{"compound": "B2 TiZn", "space_group": "Pm-3m", "method": "PBE", "bulk modulus B [GPa]": 109}
{"compound": "Hf2NbVO8", "space_group": "Cmm2", "system": "-2% uniaxial strain along [100]", "method": "PBEsol", "remark": "doubtful", "electronic DOS in a window of about ±0.4 eV centered on the Fermi energy [states/eV per atom]": 0.312, "spin polarization near the Fermi level [%]": 95.02}
{"compound": "AsGaLuP", "space_group": "Pmm2", "method": "PBEsol", "heat of formation [eV per atom]": -0.51}
{"compound": "O4TiV", "space_group": "I-4m2", "system": "initial structure: I-4m2", "method": "WC", "electronic DOS in a window of about ±0.2 eV centered on the Fermi energy [states/eV per atom]": 0.526, "spin polarization near the Fermi level [%]": 95.74, "max. atomic spin moment m_s [Bohr magnetons]": 0.946}
{"compound": "vacancy-ordered double perovskite Cs2SnCl6", "space_group": "Fm-3m", "method": "PBE", "computed minimum direct band gap [eV]": 2.666, "measured": "optical gap = 4.89 eV (powder, diffuse reflectance)"}
{"compound": "InO3Sc", "space_group": "R32", "method": "PBEsol", "remark": "doubtful", "hole effective mass (harmonic mean over directions) [m_0]": 1.473}
{"compound": "ordered CoGe0.625Si0.375", "space_group": "R3", "system": "at p = 6 GPa", "method": "LAK", "electronic DOS in a window of about ±0.4 eV centered on the Fermi energy [states/eV per atom]": 0.391}
{"compound": "cubic perovskite AlLaO3", "system": "ε_[110] = +1%, uniaxial", "method": "r2SCAN+D3(BJ)-ATM+SOC", "computed minimum direct band gap [eV]": 3.994, "measured": "unstrained AlLaO3 (R-3c): band gap = 5.6 eV (single crystal, optical measurement)"}
{"compound": "HfSi4W", "space_group": "Amm2", "system": "using the TiWSi4 cell parameters", "method": "PBE+rVV10L", "computed electronic band gap [eV]": 0.00}
{"compound": "FeNiPt", "space_group": "I4mm", "method": "EAM (force field)", "single-crystal elastic constant C44 [GPa]": 118.0, "ν_VRH": 0.366}
{"compound": "CuMgN", "space_group": "F-43m", "method": "LDA", "computed electronic band gap [eV]": 0.00}
{"compound": "Br3CsZn", "space_group": "P63/mmc", "method": "PET-OMat-S (machine-learned potential)", "heat of formation [eV per atom]": -1.38}
{"compound": "ordered Cd0.25Hg0.5Zn0.25Te", "space_group": "Pmm2", "system": "ε_[001] = +2.4%, uniaxial", "method": "rev-vdW-DF2", "computed electronic band gap [eV]": 0.00}
{"compound": "SiTiV", "space_group": "F-43m", "method": "r²SCAN", "computed electronic band gap [eV]": 0.00}
{"compound": "CaMgMn2Bi4", "space_group": "Pmm2", "system": "at 6 GPa", "method": "PET-OMat-S (machine-learned potential)", "cell volume per atom [Å³/atom]": 23.1}
{"compound": "Ge3Si7Sn4", "space_group": "R3m", "system": "under biaxial strain of +3% in the (10-10) plane, other dimensions fixed", "method": "PBEsol", "electronic DOS in a window of about ±0.4 eV centered on the Fermi energy [states/eV per atom]": 0.145, "total energy per atom referenced to zero strain [meV atom⁻¹]": 20.03, "average in-plane stress (tensile positive) [GPa]": 4.092}